{"formula": "Cu2AlBS4", "sg": "I-4", "case": "Zn substituting for Al, 1 in 4", "xc": "N12", "ΔE_sub [eV]": 1.3}
{"formula": "BaI4", "sg": "P-1", "case": "(100) surface plane, 11.5 Å slab", "xc": "DFT (PBEsol)", "electron affinity [eV]": 4.3}
{"formula": "Cu2ZnCl4", "sg": "I-42m", "case": "(101) surface plane, 14.2 Å slab", "xc": "SOGGA", "electron affinity [eV]": 3.9}
{"formula": "Ga2Al2Sb3P", "sg": "Pm", "xc": "DFT (PBEsol)", "E_form [eV atom⁻¹]": -0.2}
{"formula": "Ir5Ge7", "sg": "I4mm", "case": "Ru incorporated on the Ir sublattice (Ru_Ir) (5-fold site), 1/15 substitution", "xc": "r2SCAN-L", "density of electronic states g(E) within roughly 0.4 eV on either side of the Fermi level [states/eV per atom]": 0.407}
{"formula": "Sc2BiS", "sg": "R-3m", "case": "(11-20) surface plane, 5.7 Å slab", "xc": "HSE06 hybrid DFT", "density of electronic states g(E) within roughly 0.2 eV on either side of the Fermi level [states/eV per atom]": 0.254}
{"formula": "InAlO2", "sg": "R-3m", "case": "Si incorporated on the Al sublattice (Si_Al), 1/7 substitution", "xc": "WC", "remark": "doubtful: it includes the strain energy of another functional's geometry", "ΔE_sub [eV]": 1.1}
{"formula": "WTi2SnS8", "sg": "C2/m", "case": "neutral Ti vacancy, 36-atom cell", "xc": "r2SCAN meta-GGA", "mean radial displacement of the defect's first coordination shell (positive outward) [angstrom]": 0.118, "displacement d_max of the most displaced host atom [angstrom]": 0.278}
{"formula": "Mo2GeSi3", "sg": "P4mm", "case": "(110) surface plane, 4.6 Å slab", "xc": "mBEEF", "remark": "doubtful: it includes the strain energy of another functional's geometry", "surface formation energy [J/m2]": 2.1}
{"formula": "BaSbAs", "sg": "P3m1", "case": "(11-20) surface, 9.6 Å film", "xc": "DFT-LDA", "remark": "doubtful: it includes the strain energy of another functional's geometry", "surface formation energy [J/m2]": 0.5}
{"formula": "FePd2Au", "sg": "P4/mmm", "case": "(110) surface plane, 3.9 Å slab", "xc": "HSE12s", "remark": "doubtful: it includes the strain energy of another functional's geometry", "surface formation energy [J/m2]": 1.3}
{"formula": "SrMg5S6", "sg": "C2/m", "xc": "PET-OMAD-S (machine-learned potential)", "E_form [eV atom⁻¹]": -1.6}
{"formula": "Mg6TiO8", "sg": "Fm-3m", "case": "Ga incorporated on the Mg sublattice (Ga_Mg), 4.17% Ga-doped", "xc": "r2SCAN meta-GGA", "cell length a [angstrom]": 8.423, "average distance from the dopant site to its 6 nearest neighbors [angstrom]": 2.037, "change in average atomic volume [%]": -0.149}
{"formula": "Ag2Cu3In", "sg": "P3m1", "case": "neutral Cu vacancy (V_Cu) (site 1 of 6), supercell size: 48 atoms, reference: pure elements", "xc": "SG4", "remark": "doubtful: it includes the strain energy of another functional's geometry", "ΔEf [eV]": 0.8}
{"formula": "SnGe2SiO8", "sg": "P2/m", "case": "neutral Ge vacancy (V_Ge), calculated in a cell of 48 atoms", "xc": "r2SCAN meta-GGA", "computed largest energy gap near the Fermi level [eV]": 2.037, "computed ε(lowest unoccupied) − ε(highest occupied) [eV]": 0.000}
{"formula": "Sn3Ge2Si2", "sg": "P1", "case": "Al incorporated on the Si sublattice (Al_Si) (next to 3 Ge and 1 Si), 1/8 substitution", "xc": "r2SCAN+SOC", "remark": "doubtful: it includes the strain energy of another functional's geometry", "ΔE_sub [eV]": -0.3}
{"formula": "Pb5Sn2Se7", "sg": "P-1", "case": "neutral Se vacancy (next to 5 Pb and 1 Sn), 28-atom cell, from the pure elements", "xc": "r2SCAN meta-GGA", "remark": "doubtful: it includes the strain energy of another functional's geometry", "ΔEf [eV]": 2.3}
{"formula": "Y3AlSe2", "case": "(001) surface slab, roughly 13 angstroms thick, using the ordered phase's crystallographic axes, outermost yttrium atoms replaced by scandium", "xc": "HSE06 hybrid DFT", "density of electronic states g(E) within roughly 0.2 eV on either side of the Fermi level [states/eV per atom]": 0.150}
{"formula": "Ba6NiCu", "sg": "P-31c", "case": "(10-10) surface, 13.2 Å film", "xc": "BLYP", "density of electronic states g(E) within roughly 0.2 eV on either side of the Fermi level [states/eV per atom]": 0.607}
{"formula": "In4GaAl2N7", "sg": "Cm", "case": "neutral In vacancy (V_In) (site 4 of 4), calculated in a cell of 28 atoms", "xc": "DFT-LDA", "total spin moment per cell [Bohr magnetons]": 3, "maximum site-projected spin moment [Bohr magnetons]": 0.821}
{"formula": "SrZnSb2", "sg": "P4/nmm", "case": "neutral Sb antisite on the Zn site (Sb_Zn), calculated in a cell of 32 atoms", "xc": "r2SCAN meta-GGA", "remark": "doubtful", "density of electronic states g(E) within roughly 0.4 eV on either side of the Fermi level [states/eV per atom]": 0.232}
{"formula": "Zr4S7Se", "sg": "Cm", "case": "isolated sheet, N = 3 layers", "xc": "rVV10", "cleaving energy [J/m2]": 0.4}
{"formula": "Ag6Al", "sg": "C2/m", "case": "Au substituting for Ag (next to 11 Ag and 1 Al), 1 in 24", "xc": "r2SCAN meta-GGA", "ΔE_sub [eV]": -0.3}
{"formula": "Ag2AsSe3", "sg": "Imm2", "xc": "r2SCAN+D4", "E_form [eV atom⁻¹]": -0.1}
{"formula": "Ag2TeS2Se", "sg": "Cmc21", "case": "Sb incorporated on the Se sublattice (Sb_Se), 1/4 substitution", "xc": "r2SCAN meta-GGA", "cell length a [angstrom]": 11.20, "cell parameter along the b axis [angstrom]": 8.522, "c lattice constant [angstrom]": 6.672, "average distance from the dopant site to its 3 nearest neighbors [angstrom]": 2.768, "change in average atomic volume [%]": -1.592}
{"formula": "alpha-PbO2-type SnO2", "sg": "Pbcn", "case": "Re dopant on a Sn site, on 1 of 8 sublattice sites", "xc": "HISS", "remark": "doubtful", "computed largest energy gap near the Fermi level [eV]": 2.577, "experiment": "SnO2 (Pbcn): band gap = 3.74 eV (film, optical transmission)"}
{"formula": "Ba2ZrTiO6", "sg": "Fm-3m", "case": "Nb incorporated on the Zr sublattice (Nb_Zr), 1/4 substitution", "xc": "HSE06 hybrid DFT", "remark": "doubtful: it includes the strain energy of another functional's geometry", "ΔE_sub [eV]": 2.7}
{"formula": "Zr3C2N", "sg": "P-3m1", "case": "(10-10) surface plane, 8.5 Å slab", "xc": "r2SCAN meta-GGA", "surface formation energy [J/m2]": 3.8}
{"formula": "BaSr4O5", "sg": "C2/m", "case": "(010) surface, 5.5 Å film", "xc": "HISS", "computed lowest direct band-gap energy E_dir [eV]": 2.633}
{"formula": "GdNi2Pd2In", "sg": "Imm2", "xc": "AM05+U", "computed band-gap energy [eV]": 0.0}
{"formula": "Sr4RhPt", "sg": "C2/c", "case": "(001) surface plane, 11.1 Å slab", "xc": "DFT (PBEsol)", "density of electronic states g(E) within roughly 0.2 eV on either side of the Fermi level [states/eV per atom]": 0.532}
{"formula": "zirconium(II) iodide (ZrI2)", "case": "neutral I vacancy (V_I) (site 1 of 2) in a sheet, calculated in a cell of 36 atoms", "xc": "HSE06 hybrid DFT", "electron affinity [eV]": 3.5}